Computed values

formula  symmetry  case  method  result  lab value
Mg2CdAsP  P-4m2  2 + 2 superlattice  PBEsol  theoretical density 4.360 g/cm^3; mean NN distance 2.643 angstrom; cell parameter a 3.836 angstrom; cell length c 13.81 angstrom; average distance between As and its 7 nearest neighbours 2.742 angstrom; average distance between P and its 7 nearest neighbours 2.703 angstrom  -
ordered ZnTe0.5Se0.5  No. 156  -  r2SCAN  theoretical density 5.465 g/cm^3; mean NN distance 2.505 angstrom; cell parameter a 4.160 angstrom; cell length c 6.839 angstrom; average distance between Te and its 4 nearest neighbours 2.611 angstrom  -
CuLiF2  No. 194  -  PBEsol  theoretical density 4.882 g/cm^3; mean NN distance 2.046 angstrom; cell parameter a 2.799 angstrom; cell length c 10.88 angstrom; average distance between Cu and its 6 nearest neighbours 2.266 angstrom  -
Ba2F2IBr  No. 11  2/2 superlattice  PBE  theoretical density 5.101 g/cm^3; mean NN distance 2.943 angstrom; cell parameter a 7.992 angstrom; b-axis lattice constant 4.592 angstrom; cell length c 9.216 angstrom; conventional unit-cell parameter β 90.45 deg  -
SnZrS2Se2  No. 17  2/2 superlattice  PBE  theoretical density 3.544 g/cm^3; mean NN distance 2.473 angstrom; cell parameter a 6.158 angstrom; b-axis lattice constant 10.40 angstrom; cell length c 6.320 angstrom; average distance between Zr and its 4 nearest neighbours 2.488 angstrom  -
zinc metasilicate  No. 12  -  PBE  theoretical density 4.785 g/cm^3; mean NN distance 1.775 angstrom; cell parameter a 12.30 angstrom; b-axis lattice constant 2.853 angstrom; cell length c 5.816 angstrom; conventional unit-cell parameter β 105.7 deg  ZnSiO3 (amorphous): density = 3.86 g/cm³ (glass)
BaEuCoAgAs2  Pmm2  1 + 1 superlattice  PBEsol  theoretical density 7.191 g/cm^3; mean NN distance 2.658 angstrom; cell parameter a 4.210 angstrom; b-axis lattice constant 4.514 angstrom; cell length c 7.363 angstrom; average distance between Ba and its 12 nearest neighbours 3.310 angstrom  -
NbZrN2  No. 12  -  r2SCAN  theoretical density 7.779 g/cm^3; mean NN distance 2.230 angstrom; cell parameter a 12.26 angstrom; b-axis lattice constant 3.073 angstrom; cell length c 5.335 angstrom; conventional unit-cell parameter β 115.7 deg  -
CdLaLiSb2  No. 47  -  r2SCAN  theoretical density 6.329 g/cm^3; mean NN distance 3.030 angstrom; cell parameter a 4.332 angstrom; b-axis lattice constant 4.364 angstrom; cell length c 6.965 angstrom; average distance between Sb and its 5 nearest neighbours 2.952 angstrom  -
ordered K0.5Li0.5Cl0.5I0.5  No. 160  -  PBE  theoretical density 2.867 g/cm^3; mean NN distance 2.983 angstrom; cell parameter a 4.359 angstrom; cell length c 22.01 angstrom; average distance between K and its 6 nearest neighbours 3.311 angstrom  -
InNiCuAg  No. 123  1/1 superlattice  PBE  theoretical density 9.296 g/cm^3; mean NN distance 2.717 angstrom; cell parameter a 4.107 angstrom; cell length c 7.306 angstrom; average distance between Cu and its 12 nearest neighbours 2.823 angstrom; average distance between Ni and its 12 nearest neighbours 2.778 angstrom  -
LaLuY2O6  P3m1  1 + 1 superlattice  PBE  theoretical density 6.877 g/cm^3; mean NN distance 2.305 angstrom; cell parameter a 3.718 angstrom; cell length c 11.86 angstrom; average distance between La and its 7 nearest neighbours 2.486 angstrom; average distance between Lu and its 7 nearest neighbours 2.359 angstrom  -
PtSnS4  No. 12  -  rev-vdW-DF2  theoretical density 5.802 g/cm^3; mean NN distance 2.437 angstrom; cell parameter a 12.69 angstrom; b-axis lattice constant 3.630 angstrom; cell length c 6.282 angstrom; conventional unit-cell parameter β 119.0 deg  -
titanium(II) sulfide  No. 63  -  PBEsol  theoretical density 4.654 g/cm^3; mean NN distance 2.448 angstrom; cell parameter a 3.204 angstrom; b-axis lattice constant 5.556 angstrom; cell length c 6.408 angstrom; average distance between S and its 6 nearest neighbours 2.448 angstrom  TiS (P63/mmc): density = 4.46 g/cm³
H2CaCdO2Cl2  P3m1  3 + 3 superlattice  r2SCAN  theoretical density 3.453 g/cm^3; mean NN distance 1.730 angstrom; cell parameter a 3.781 angstrom; cell length c 30.01 angstrom; average distance between Cd and its 3 nearest neighbours 2.295 angstrom; average distance between Ca and its 3 nearest neighbours 2.309 angstrom  -
GaAlCO  No. 160  2/2 superlattice  PBEsol  theoretical density 4.354 g/cm^3; mean NN distance 1.935 angstrom; cell parameter a 3.261 angstrom; cell length c 30.99 angstrom; average distance between Ga and its 4 nearest neighbours 2.000 angstrom; average distance between Al and its 4 nearest neighbours 1.962 angstrom  -
TaNbAsP  Pmn21  2 + 2 superlattice  PBE  theoretical density 9.387 g/cm^3; mean NN distance 2.561 angstrom; cell parameter a 3.428 angstrom; b-axis lattice constant 6.758 angstrom; cell length c 11.60 angstrom; average distance between Nb and its 6 nearest neighbours 2.587 angstrom  -
ordered PtS0.75SeTe0.25  No. 156  -  PBE+D3(BJ)  theoretical density 9.239 g/cm^3; mean NN distance 2.522 angstrom; cell parameter a 3.554 angstrom; cell length c 21.69 angstrom; average distance between Pt and its 6 nearest neighbours 2.538 angstrom  -
ordered Al0.5Ga0.5P  No. 156  2/2 superlattice  PBE  theoretical density 3.158 g/cm^3; mean NN distance 2.381 angstrom; cell parameter a 3.884 angstrom; cell length c 12.77 angstrom; average distance between Al and its 4 nearest neighbours 2.382 angstrom; average distance between Ga and its 4 nearest neighbours 2.386 angstrom  -
NiPtPdTiSi4  No. 6  2/2 superlattice  PBE  theoretical density 7.391 g/cm^3; mean NN distance 2.442 angstrom; cell parameter a 5.710 angstrom; b-axis lattice constant 3.216 angstrom; cell length c 12.74 angstrom; conventional unit-cell parameter β 90.88 deg  -
ordered In0.25Ga0.25Al0.5P  No. 160  1/1 superlattice  PBEsol  theoretical density 3.493 g/cm^3; mean NN distance 2.379 angstrom; cell parameter a 3.932 angstrom; cell length c 38.60 angstrom; average distance between In and its 4 nearest neighbours 2.493 angstrom; average distance between Ga and its 4 nearest neighbours 2.386 angstrom  -
cubic strontium zirconium oxide  No. 221  -  PBE  theoretical density 5.185 g/cm^3; mean NN distance 2.259 angstrom; cell parameter a 4.173 angstrom; average distance between Sr and its 12 nearest neighbours 2.950 angstrom  density = 5.48 g/cm³ (cubic, theoretical (X-ray) density), a = 4.154 Å (cubic perovskite)
half-Heusler lanthanum platinum bismuthide  -  -  PBE  theoretical density 10.66 g/cm^3; mean NN distance 3.017 angstrom; cell parameter a 6.968 angstrom; average distance between La and its 4 nearest neighbours 3.017 angstrom  a = 6.83 Å
molybdic oxide  No. 221  -  PBE  theoretical density 4.292 g/cm^3; mean NN distance 1.909 angstrom; cell parameter a 3.819 angstrom; average distance between Mo and its 6 nearest neighbours 1.909 angstrom  MoO3 (Pnma): density = 4.7 g/cm³ (given as relative density)
IrNiY  No. 28  2/2 superlattice  PBEsol  theoretical density 11.65 g/cm^3; mean NN distance 2.676 angstrom; cell parameter a 5.222 angstrom; b-axis lattice constant 7.249 angstrom; cell length c 5.118 angstrom; average distance between Ir and its 6 nearest neighbours 2.600 angstrom  -
ordered In0.5Al0.5Sb0.25As0.5P0.25  No. 25  3/3 superlattice  PBE  theoretical density 4.484 g/cm^3; mean NN distance 2.542 angstrom; cell parameter a 4.256 angstrom; b-axis lattice constant 25.54 angstrom; cell length c 5.990 angstrom; average distance between Sb and its 4 nearest neighbours 2.716 angstrom  -
ordered Sn0.25Ge0.75Te0.5Se0.5  No. 160  2/2 superlattice  PBEsol  theoretical density 6.185 g/cm^3; mean NN distance 2.803 angstrom; cell parameter a 4.111 angstrom; cell length c 41.27 angstrom; average distance between Te and its 6 nearest neighbours 3.003 angstrom; average distance between Se and its 6 nearest neighbours 2.874 angstrom  -
molybdenum tetraboride  No. 71  -  PBEsol  theoretical density 5.517 g/cm^3; mean NN distance 1.859 angstrom; cell parameter a 2.941 angstrom; b-axis lattice constant 4.950 angstrom; cell length c 5.756 angstrom; average distance between Mo and its 12 nearest neighbours 2.270 angstrom  MoB4 (hexagonal): density = 6.18 g/cm³ (theoretical density from lattice)
Ti2PbBaO6  No. 25  1/1 superlattice  PBEsol  theoretical density 7.092 g/cm^3; mean NN distance 2.034 angstrom; cell parameter a 3.932 angstrom; b-axis lattice constant 5.629 angstrom; cell length c 5.674 angstrom; average distance between Ba and its 12 nearest neighbours 2.815 angstrom  -
Zn4TeSeS2  Pm  2 + 2 superlattice  r2SCAN  theoretical density 4.918 g/cm^3; mean NN distance 2.395 angstrom; cell parameter a 6.879 angstrom; b-axis lattice constant 3.996 angstrom; cell length c 13.07 angstrom; conventional unit-cell parameter β 90.03 deg  -
Ga2In4Sb3As3  No. 31  2/2 superlattice  r2SCAN  theoretical density 5.526 g/cm^3; mean NN distance 2.617 angstrom; cell parameter a 4.374 angstrom; b-axis lattice constant 8.823 angstrom; cell length c 18.51 angstrom; average distance between Sb and its 4 nearest neighbours 2.766 angstrom  -
Ru2TaTi  No. 123  -  PBEsol  theoretical density 12.12 g/cm^3; mean NN distance 2.658 angstrom; cell parameter a 3.063 angstrom; cell length c 6.295 angstrom; average distance between Ta and its 14 nearest neighbours 2.877 angstrom  -